crystal  space group  system  functional  calculated band gap [eV]  observed
CaSrTi2O6  #38  -  revPBE  1.93  -
Cu4In3Sn  #25  +2.4% uniaxial strain along [001], other dimensions held  DFT-PBE  0.00  -
FeMoPBi  #156  +1.12% shear strain between [0001] and [1-100]  DFT-PBEsol  0.00  -
MgHg2S3  #31  -  DFT (LDA)  0.38  -
In2GaSe3  -  atomically thin sheet, -0.5% uniaxial strain along a shortest lattice vector  HSE06@PBE  2.45  -
zinc selenide  -  -  GW (G₀W₀@PBE)  2.12  band gap = 2.82 eV
MgPbCl2Br2  #8  -  PBE+D3(BJ)  3.12  -
magnesium titanate  #140  -  TPSS  2.42  MgTiO3 (geikielite, R-3): band gap = 3.7 eV
Mg2AsI  #160  +1.5% uniaxial strain along [11-20]  GW (G₀W₀@PBEsol)  1.53  -
rock-salt ErSb  Fm-3m  +2% biaxial strain in the (111) plane, other dimensions held  DFT (LDA)  0.00  -
InGa2AlSe4  #156  -  DFT (LDA)  0.67  -
Li2Fe2PAs  #99  -  DFT-PBE  0.00  -
Ge2Ga2Te5  #160  -0.75% biaxial strain in the (0001) plane  DFT (LDA)  0.00  -
cadmium iodide  -  atomically thin sheet  HSE06@PBE  3.37  -
SbTaO4  #65  -  GW (G₀W₀@PBE)  1.53  SbTaO4 (Pna21): band gap = 3.7 eV (powder, diffuse reflectance)
MoWO6  Amm2  +0.8% biaxial strain in the (001) plane  DFT-PBE  1.29  -